| Crystal | Symmetry | Case | Theory | Result | experimental value |
|---|---|---|---|---|---|
| silver bismuth oxide (AgBi3O6) | P2/m, monoclinic | - | HSE03 | calculated smallest valence-to-conduction band gap at the same k-point 1.488 eV | - |
| lithium hafnium nitride (LiHf2N3) | P-3m1, trigonal | - | GW (G0W0@PBE) | calculated smallest valence-to-conduction band gap at the same k-point 3.603 eV | - |
| ordered Hf0.5Zr0.5O2 | Cmmm, orthorhombic | +1.5% (100) biaxial strain | HSE | calculated smallest valence-to-conduction band gap at the same k-point 5.128 eV | - |
| gold tantalum telluride (Au3TaTe4) | P-43m, cubic | - | TPSSh | calculated smallest valence-to-conduction band gap at the same k-point 1.904 eV | - |
| OPdRb2Se | Imm2, orthorhombic | sheared by +5.4% between the [010] and [001] axes | RS-DDH | calculated smallest valence-to-conduction band gap at the same k-point 3.204 eV | - |
| KScTe2 | P63/mmc | on the lattice of RbScTe2 | HSEsol | calculated smallest valence-to-conduction band gap at the same k-point 2.135 eV | - |
| francium lithium mercury sulfide (FrLiHgS2) | I-4m2, tetragonal | - | MS-B86bl | calculated smallest valence-to-conduction band gap at the same k-point 1.403 eV | - |
| ordered CuGa0.5Al0.5Se2 | I-4, tetragonal | - | HSE | calculated smallest valence-to-conduction band gap at the same k-point 1.786 eV | - |
| ordered Cd0.25Hg0.25Zn0.5Se | P-42m, tetragonal | - | MS2 | calculated smallest valence-to-conduction band gap at the same k-point 0.627 eV | - |
| beta-Ga2O3 | C2/m | - | TASK | calculated smallest valence-to-conduction band gap at the same k-point 4.164 eV | smallest direct gap 4.9 eV (β, ARPES) |
| Ga3PAsSb | Cm | - | GW (G0W0@HSE06) | calculated smallest valence-to-conduction band gap at the same k-point 1.530 eV | - |
| HfSSe3Sn | P3m1, trigonal | pressure: 1.5 GPa | LDA | calculated smallest valence-to-conduction band gap at the same k-point 0.862 eV | - |
| trigonal silver fulminate (AgCNO) | R-3, rhombohedral | - | LDA | calculated smallest valence-to-conduction band gap at the same k-point 2.846 eV | - |
| tetragonal scheelite BiO4V | - | +2% (001) biaxial strain | HSE | calculated smallest valence-to-conduction band gap at the same k-point 3.407 eV | - |
| magnesium tantalum nitride (Mg2TaN3) | C2/c, monoclinic | - | DD-r²SCANH | calculated smallest valence-to-conduction band gap at the same k-point 3.917 eV | - |
| CuAgZnGeS4 | I-4 | +3.38% shear strain between [110] and [001] | HISS | calculated smallest valence-to-conduction band gap at the same k-point 2.247 eV; energy difference ΔE with respect to the unstrained lattice 2.752 meV/atom; τ_shear 1.304 GPa | - |
| gold aluminum selenide (AuAlSe2) | P-4m2, tetragonal | - | TASK | calculated smallest valence-to-conduction band gap at the same k-point 1.067 eV | - |
| wolframite-type O4ScTa | - | -3% strain along [010], no Poisson relaxation | GGA-PBEsol | calculated smallest valence-to-conduction band gap at the same k-point 4.206 eV | - |
| lithium barium arsenide (LiBaAs) | P6_3/mmc, hexagonal | - | BLYP | calculated smallest valence-to-conduction band gap at the same k-point 1.054 eV | - |
| ordered Mg0.75Zn0.25O | Pmmm, orthorhombic | ε_[010] = -2%, uniaxial | LAK | calculated smallest valence-to-conduction band gap at the same k-point 4.706 eV | - |
| 2H-WS2 | P63/mmc | +6.75% shear strain between [0001] and [1-100] | optB88-vdW | calculated smallest valence-to-conduction band gap at the same k-point 1.780 eV | unstrained WS2 (P63/mmc): smallest direct gap 1.98 eV (300 K, A exciton transition energy, exciton binding not added) |
| titanium sulfide (TiS2) | C2/m, monoclinic | - | HSE | calculated smallest valence-to-conduction band gap at the same k-point 0.908 eV | - |
| cesium magnesium hydride (Cs2MgH4) | I4/mmm, tetragonal | +1.6% strain along [100], no Poisson relaxation | DD-RSH-CAM | calculated smallest valence-to-conduction band gap at the same k-point 5.410 eV | - |
| wurtzite CdSe | P6_3mc, hexagonal | -1% (0001) biaxial strain | GGA-PBEsol | calculated smallest valence-to-conduction band gap at the same k-point 0.523 eV | unstrained CdSe (P63mc): band gap 1.8 eV (0 K) |
| ordered Hg0.25Zn0.75S0.5Se0.5 | Pm, monoclinic | ε_[100] = +2%, uniaxial | r²SCAN | calculated smallest valence-to-conduction band gap at the same k-point 1.158 eV | - |
| hafnium nitride (Hf3N4) | C2/m, monoclinic | - | HSE | calculated smallest valence-to-conduction band gap at the same k-point 1.940 eV | Hf3N4 (I-43d): band gap 2.05 eV (soft X-ray absorption and emission spectroscopy) |
| NaYO2 | P63/mmc | - | TM | calculated smallest valence-to-conduction band gap at the same k-point 4.038 eV | - |
| BeMg4Se5 | I-4 | - | SCAN | calculated smallest valence-to-conduction band gap at the same k-point 3.409 eV | - |
| K3ClBr2 | P-3m1 | at 0.5 GPa | r²SCAN | calculated smallest valence-to-conduction band gap at the same k-point 5.230 eV | - |
| calcium ruthenium oxide (CaRuO4) | I4_1/a, tetragonal | +0.5% (001) biaxial strain | HSE | calculated smallest valence-to-conduction band gap at the same k-point 2.224 eV; max. atomic spin moment m_s 0.948 Bohr magnetons; energy difference ΔE with respect to the unstrained lattice 0.327 meV/atom; mean in-plane stress σ_∥ (positive = tensile) 0.805 GPa | - |
| brownmillerite Ba2In2O5 | - | - | AM05 | calculated smallest valence-to-conduction band gap at the same k-point 0.994 eV | optical gap 2.94 eV (at an unstated temperature, by diffuse reflectance spectroscopy, on a polycrystal) |
| GeHfO8Ti2 | C2/m, monoclinic | - | PBE0 | calculated smallest valence-to-conduction band gap at the same k-point 4.150 eV | - |